Calculated properties

With rMS-RPBEl, we obtain for Rh2Ag intermetallic [#164] a D(E) averaged from about 0.4 eV below to about 0.4 eV above E_F of 1.196 states/eV per atom.

With r²SCAN, we obtain for Mg2Pt2AlGa intermetallic [#164] (m/n superlattice, m = 2, n = 2) a D(E) averaged from about 0.4 eV below to about 0.4 eV above E_F of 0.302 states/eV per atom.

With vdW-DF3-opt2, we obtain for rock-salt ZrN [Fm-3m] a D(E) averaged from about 0.4 eV below to about 0.4 eV above E_F of 0.329 states/eV per atom, an isotropic shear modulus μ (Hill approximation) of 153.6 GPa, a Hill-averaged Young's modulus of 385.1 GPa, a second-order elastic constant C11 of 563.5 GPa, a second-order elastic constant C12 of 109.5 GPa and a second-order elastic constant C44 of 117.7 GPa. Experimentally, it has a shear modulus of 153 GPa (rock salt, average shear modulus), a Young's modulus of 510 GPa (fcc), a C11 of 471 GPa (295 K, neutron scattering), a C12 of 88 GPa (295 K, neutron scattering) and a C44 of 138 GPa (295 K, neutron scattering).

Calculations on tantalum molybdenum ruthenium silicide (TaMoRu2Si2) [#25] (m/n superlattice, m = 1, n = 1) with r²SCAN yield a D(E) averaged from about 0.4 eV below to about 0.4 eV above E_F of 0.477 states/eV per atom.

With r²SCAN, we obtain for Cr2CN [#187] (m/n superlattice, m = 1, n = 1) a D(E) averaged from about 0.4 eV below to about 0.4 eV above E_F of 0.509 states/eV per atom.

With PBEsol, we obtain for MgIrRuCoC [Pmm2] (4 + 4 superlattice) a D(E) averaged from about 0.4 eV below to about 0.4 eV above E_F of 0.824 states/eV per atom.

Calculations on TaS2 (tantalum disulphide) [#166] with SCAN yield a D(E) averaged from about 0.4 eV below to about 0.4 eV above E_F of 0.459 states/eV per atom.

Calculations on scandium indium telluride (ScInTe2) [#160] with LDA yield a D(E) averaged from about 0.4 eV below to about 0.4 eV above E_F of 0.246 states/eV per atom.

Calculations on Y4AlGaSn4 intermetallic [#59] (m/n superlattice, m = 2, n = 2) with HISS yield a D(E) averaged from about 0.4 eV below to about 0.4 eV above E_F of 0.369 states/eV per atom.

Calculations on CoSi (cobalt monosilicide) [#62] with r²SCAN yield a D(E) averaged from about 0.4 eV below to about 0.4 eV above E_F of 0.472 states/eV per atom.

Calculations on BiInAsP [#160] (m/n superlattice, m = 1, n = 1) with HSE06 yield a D(E) averaged from about 0.4 eV below to about 0.4 eV above E_F of 0.294 states/eV per atom.

Calculations on Hf3Nb3Sn2 [R32] (1 + 1 superlattice) with HSE06 yield a D(E) averaged from about 0.4 eV below to about 0.4 eV above E_F of 0.895 states/eV per atom.

Calculations on ordered Fe2In0.5Ga0.5 [#164] (m/n superlattice, m = 2, n = 2) with r²SCAN yield a D(E) averaged from about 0.4 eV below to about 0.4 eV above E_F of 0.348 states/eV per atom, a spin polarization near E_F of -3.56 %, a maximum local spin moment of 2.717 μB and an atomic orbital magnetic moment (most magnetic element) of 0.049 μB.

Calculations on Zr2InN [R-3m] with r²SCAN yield a D(E) averaged from about 0.4 eV below to about 0.4 eV above E_F of 0.409 states/eV per atom.

Calculations on niobium molybdenum arsenide (NbMoAs4) [#10] (m/n superlattice, m = 1, n = 1) with PBEsol yield a D(E) averaged from about 0.4 eV below to about 0.4 eV above E_F of 0.360 states/eV per atom.

With vdW-DF-cx, we obtain for vanadium cobalt silicide (VCo2Si3) [#160] a D(E) averaged from about 0.4 eV below to about 0.4 eV above E_F of 0.492 states/eV per atom.

With r²SCAN, we obtain for NbVC2 [P4/mmm] (1 + 1 superlattice) a D(E) averaged from about 0.4 eV below to about 0.4 eV above E_F of 0.504 states/eV per atom.

With LDA, we obtain for iron aluminum silicide (Fe3AlSi2) [#123] a D(E) averaged from about 0.4 eV below to about 0.4 eV above E_F of 0.635 states/eV per atom.

With PBEsol, we obtain for chromium vanadium carbide (CrV2C) [#63] a D(E) averaged from about 0.4 eV below to about 0.4 eV above E_F of 0.695 states/eV per atom.

With MGGAC, we obtain for ZrTa3Sn2 intermetallic [#42] a D(E) averaged from about 0.4 eV below to about 0.4 eV above E_F of 0.620 states/eV per atom.

With optPBE-vdW, we obtain for ZrTaNbMoS8 [#6] (m/n superlattice, m = 2, n = 2) a D(E) averaged from about 0.4 eV below to about 0.4 eV above E_F of 0.516 states/eV per atom, a spin polarization near E_F of 8.00 % and a maximum local spin moment of 0.385 μB.

With vdW-DF-C09, we obtain for hexagonal close-packed elemental tantalum a D(E) averaged from about 0.4 eV below to about 0.4 eV above E_F of 1.275 states/eV per atom.

With PBEsol, we obtain for CeGdNiZn3 intermetallic [#25] (m/n superlattice, m = 1, n = 1) a D(E) averaged from about 0.4 eV below to about 0.4 eV above E_F of 1.592 states/eV per atom, a spin polarization near E_F of -2.40 % and a maximum local spin moment of 6.818 μB.

Calculations on TaSi2 (tantalum disilicide) [#62] with HSE06 yield a D(E) averaged from about 0.4 eV below to about 0.4 eV above E_F of 0.282 states/eV per atom.

Calculations on chromium arsenide (Cr2As) [#225] with LDA (remark: not the ground state) yield a D(E) averaged from about 0.4 eV below to about 0.4 eV above E_F of 1.315 states/eV per atom, a spin polarization near E_F of 45.41 %, a maximum local spin moment of 1.722 μB, a spin-orbit-induced magnetic anisotropy energy (positive for an easy axis) of 0.000 meV/atom, a magneto-crystalline anisotropy energy (MAE) per volume (positive values favour an easy axis) of 0.000 MJ/m³ and an atomic orbital magnetic moment (most magnetic element) of 0.000 μB. As measured, Cr2As (P4/nmm) has an ordered moment of 0.4 μB (for Cr, neutron diffraction).

Calculations on Ag4PtAu intermetallic [#164] (m/n superlattice, m = 4, n = 4) with SCAN+rVV10 yield a D(E) averaged from about 0.4 eV below to about 0.4 eV above E_F of 0.299 states/eV per atom.

Calculations on Mo3W3Ge2 [R-3] (2 + 2 superlattice) with PBEsol yield a D(E) averaged from about 0.4 eV below to about 0.4 eV above E_F of 0.468 states/eV per atom.

With LDA, we obtain for zirconium copper phosphide (Zr4CuP) [#124] a D(E) averaged from about 0.4 eV below to about 0.4 eV above E_F of 0.940 states/eV per atom.

With HSE06, we obtain for SnPbTe2 [P-6m2] (4 + 4 superlattice) a D(E) averaged from about 0.4 eV below to about 0.4 eV above E_F of 0.123 states/eV per atom.

Calculations on GeAs [I4mm] with r²SCAN yield a D(E) averaged from about 0.4 eV below to about 0.4 eV above E_F of 0.240 states/eV per atom.

With HSEsol, we obtain for osmium ruthenium nitride (OsRuN4) [#31] (m/n superlattice, m = 2, n = 2) a D(E) averaged from about 0.4 eV below to about 0.4 eV above E_F of 0.205 states/eV per atom.

Calculations on Pt2B [Pnnm] with r²SCAN yield a D(E) averaged from about 0.4 eV below to about 0.4 eV above E_F of 0.269 states/eV per atom, an isotropic shear modulus μ (Hill approximation) of 65.16 GPa, a Hill-averaged Young's modulus of 179.3 GPa, a Poisson's ratio (Voigt–Reuss–Hill average) of 0.376, a polycrystalline longitudinal sound velocity of 4.395 km/s and a transverse elastic wave velocity in the polycrystal of 1.960 km/s.